{"compound": "Ti₇V₃Si₆", "space_group": "P6̄2m", "method": "HSEsol", "density of states within about 0.4 eV of the Fermi level [states/eV per atom]": 0.363, "spin polarisation near the Fermi level [%]": 1.24, "largest spin moment on one atom [μB]": 1.616}
{"compound": "Hf₃Ge", "space_group": "P1", "system": "neutral Ge self-interstitial (Geᵢ), supercell size: 32 atoms, chemical potential limit: Ge-rich", "method": "vdW-DF2", "remark": "doubtful: it includes the strain energy of another functional's geometry", "formation energy [eV]": 2.31}
{"compound": "Au₃Sb₂", "system": "(0001) slab, approximately 8 Å thick", "method": "HISS", "calculated band gap [eV]": 0.00}
{"compound": "RbAgH₂Br₄(010) surface", "space_group": "I222", "system": "thickness t = 4.0 Å", "method": "r2SCAN meta-GGA", "surface energy [J/m2]": 0.10}
{"compound": "SnGe₅", "space_group": "Pmm2", "method": "DFT-LDA", "density of states within about 0.4 eV of the Fermi level [states/eV per atom]": 0.070}
{"compound": "Os₄Si₃Ge", "space_group": "R3", "method": "r2SCAN meta-GGA", "volume [Å³/atom]": 13.8}
{"compound": "double perovskite Ca₂AlNbO₆(010) surface", "system": "thickness t = 5.4 Å", "method": "HSE06 hybrid DFT", "electron affinity [eV]": 1.34}
{"compound": "CsAgBiCl₆", "space_group": "C2", "method": "DFT (PBEsol)", "lowest optical phonon at the zone centre (negative if imaginary) [cm⁻¹]": 19.08}
{"compound": "Fr₅AuBr₄", "space_group": "Fmmm", "system": "Se incorporated on the Br sublattice (Se(Br)) (site 2 of 2), sublattice concentration 1/12", "method": "HSE06 hybrid DFT", "lattice constant a [Å]": 7.521, "lattice constant b [Å]": 7.520, "lattice constant c [Å]": 37.56, "mean distance from the doped site to its 6 nearest neighbours [Å]": 3.785, "change in volume per atom [%]": 0.446}
{"compound": "Nb₂WRh₃Al₆", "space_group": "Cmmm", "method": "HSE06 hybrid DFT", "formation energy [eV/atom]": -0.77}
{"compound": "LaY4Se5", "space_group": "R-3m", "method": "r2SCAN meta-GGA", "lattice constant a [Å]": 4.101, "lattice constant c [Å]": 51.00}
{"compound": "MgHg3S3Se", "space_group": "R3m", "system": "(11-20) surface, 10.4 Å film", "method": "HSE06 hybrid DFT", "ionization energy [eV]": 6.09}
{"compound": "hexagonal samarium oxide(0001) surface", "space_group": "P3̄m1", "system": "thickness t = 17.3 Å", "method": "PET-OMat-S (machine-learned potential)", "surface energy [J/m2]": 0.76}
{"compound": "ScVO4", "space_group": "C2/c", "system": "Ag substituting for V, 1 in 4", "observed": "undoped ScVO4 (I41/amd): optical gap 3.49 eV (77 K, lowest band of the luminescence excitation spectrum)", "method": "HSE06 hybrid DFT", "calculated widest gap near the Fermi level [eV]": 2.170, "calculated gap between filled and empty levels [eV]": 2.170}
{"compound": "BaSrCa₂Pt", "space_group": "P4/mmm", "system": "neutral interstitial B (Bᵢ), supercell size: 30 atoms", "method": "rev-vdW-DF2", "density of states within about 0.4 eV of the Fermi level [states/eV per atom]": 0.824}
{"compound": "ZrPd₅Ga", "space_group": "P4/mmm", "method": "r2SCAN meta-GGA", "lattice constant a [Å]": 4.022, "lattice constant c [Å]": 6.984}
{"compound": "AlInGa₄SeS₅", "space_group": "Cm", "method": "rev-vdW-DF2", "hole mass (harmonic mean over directions) [m_e]": 0.353, "energy of mixing from In2Ga4SeS5 and Al2Ga4SeS5 in the Cm structure [meV/atom]": -0.464}
{"compound": "PtAu₂Zn", "space_group": "P4/mmm", "system": "neutral Au vacancy defect (Vac(Au)), supercell size: 32 atoms", "method": "DFT-LDA", "density of states within about 0.4 eV of the Fermi level [states/eV per atom]": 0.220}
{"compound": "Zr6B2CS3", "space_group": "P-1", "system": "neutral S vacancy (site 1 of 2), 36-atom cell, from the pure elements", "method": "r2SCAN meta-GGA", "formation energy [eV]": 3.94}
{"compound": "MgCdTaPd₉", "space_group": "I4/mmm", "method": "r2SCAN meta-GGA", "density [g/cm³]": 11.41, "mean distance to the nearest neighbour [Å]": 2.758, "lattice constant a [Å]": 5.571, "lattice constant c [Å]": 23.92, "mean distance from Mg to its 12 nearest neighbours [Å]": 2.820, "mean distance from Cd to its 12 nearest neighbours [Å]": 2.822}
{"compound": "monoclinic FeNbO4", "space_group": "P2/c", "system": "neutral Nb interstitial, 24-atom cell", "method": "DFT (PBEsol)", "largest spin moment on one atom [μB]": 3.496}
{"compound": "Pd2In3", "space_group": "P-3m1", "system": "Pb substituting for In (6-fold site), 1 in 18", "method": "DFT (PBEsol)", "density of states within about 0.4 eV of the Fermi level [states/eV per atom]": 0.294}
{"compound": "TiAl2", "space_group": "I41/amd", "system": "Ag substituting for Ti, 1 in 8", "method": "MS-PBEl", "density of states within about 0.4 eV of the Fermi level [states/eV per atom]": 0.430}
{"compound": "platinum silicide (PtSi)", "space_group": "I4/mcm", "system": "(100) surface, thickness t = 8.2 Å", "observed": "PtSi (Pnma): work function 4.97 eV", "method": "r2SCAN+SOC", "work function [eV]": 4.62}